[PET-OMAD-S (machine-learned potential)] HfN in P63/mmc: volume = 11.3 Å^3/atom [experimental value: HfN (Fm-3m): volume 11.53 Å³/atom (diffraction)]
[optB88-vdW] L12 MnPt3 in Pm-3m: electronic density of states near the Fermi level (within about 0.2 eV) = 0.815 states/eV per atom, spin polarisation of the electronic states near the Fermi level = 18.22 %, isotropic shear modulus μ (Hill approximation) = 80.94 GPa, aggregate Young's modulus Y (VRH) = 215.7 GPa, second-order elastic constant C11 = 282.6 GPa, second-order elastic constant C12 = 181.0 GPa
[PBE] K3LuI6 in Fm-3m: volume = 50.3 Å^3/atom
[PBE] Ga5ScN6 in R3: harmonic average of the effective mass of holes over crystal directions = 0.550 m_e
[PBE+U] KFeZrF7 in Cmcm: volume = 15.1 Å^3/atom
[PBE] Al3PAsSb in P3m1: enthalpy of formation = -0.37 eV/atom
[PBEsol] ZrAg in R-3m: enthalpy of formation = 0.07 eV/atom
[PBEsol] BiSbTe3, sheet: calculated band gap Eg = 0.72 eV
[SCAN] WC in P63mc, lattice parameters set to WN values: Fermi velocity averaged over the Fermi surface = 4.040 10⁵ m/s
[PBEsol] FeCo2Ga in Cmmm, (001) in-plane biaxial strain of +3%, no out-of-plane cell relaxation: maximum atom-resolved spin moment = 2.793 μ_B, E_strain = 25.81 meV/atom, half-trace of the in-plane stress tensor (compression negative) = 11.83 GPa
[PBE+D3(BJ)] Ga4Te3Se in P3m1, uniaxially strained by +3% along [0001] (remark: doubtful): CBM effective mass = 0.11 m_e
[PBEsol] Mg4Cd4S5Se3 in R3m: volume = 25.0 Å^3/atom
[rVV10] TaTi3C4 in Pm-3m: electronic density of states near the Fermi level (within about 0.2 eV) = 0.226 states/eV per atom, isotropic shear modulus μ (Hill approximation) = 193.6 GPa, aggregate Young's modulus Y (VRH) = 466.6 GPa, second-order elastic constant C11 = 546.5 GPa, second-order elastic constant C12 = 122.6 GPa, second-order elastic constant C44 = 182.2 GPa
[SevenNet-0 (machine-learned potential)] IrCu in P-6m2: isotropic shear modulus μ (Hill approximation) = 68.38 GPa, aggregate Young's modulus Y (VRH) = 188.7 GPa, second-order elastic constant C11 = 405.0 GPa, second-order elastic constant C12 = 272.7 GPa, second-order elastic constant C13 = 177.2 GPa, second-order elastic constant C33 = 337.8 GPa
[PBEsol] HfMoO5 in I4mm, at 5 GPa: calculated smallest valence-to-conduction band gap at the same k-point = 1.031 eV
[PBE] alpha-SnSe in Pnma, +2.25% shear deformation between [001] and [100]: calculated band gap Eg = 0.51 eV [experimental value: unstrained SnSe (Pnma): band gap 0.9 eV (approximate)]
[PBE] RbLiTa2O6 in Fm-3m: calculated band gap Eg = 2.05 eV
[GLLB-SC] TlScSe2 in R-3m: calculated band gap Eg = 1.50 eV
[PBE] In2TeS in R-3m: electronic density of states near the Fermi level (within about 0.2 eV) = 0.511 states/eV per atom, Fermi velocity averaged over the Fermi surface = 6.805 10⁵ m/s
[WC] NiCu2Zn in P4/mmm: enthalpy of formation = -0.13 eV/atom
[revPBE+D3(BJ)] In in C2/m: electronic density of states near the Fermi level (within about 0.4 eV) = 0.467 states/eV per atom
[LDA] LaTiSi in I41md: electronic density of states near the Fermi level (within about 0.2 eV) = 1.499 states/eV per atom
[PBEsol0] WS2 in P63/mmc: calculated band gap Eg = 2.05 eV [experimental value: band gap 1.35 eV (2H, single crystal, 300 K, indirect, optical absorption)]
[MACE-MPA-0 (machine-learned potential)] CsNaI2 in P-3m1: isotropic shear modulus μ (Hill approximation) = 5.17 GPa, aggregate Young's modulus Y (VRH) = 13.41 GPa, second-order elastic constant C11 = 16.88 GPa, second-order elastic constant C12 = 7.38 GPa, second-order elastic constant C13 = 6.58 GPa, second-order elastic constant C33 = 24.72 GPa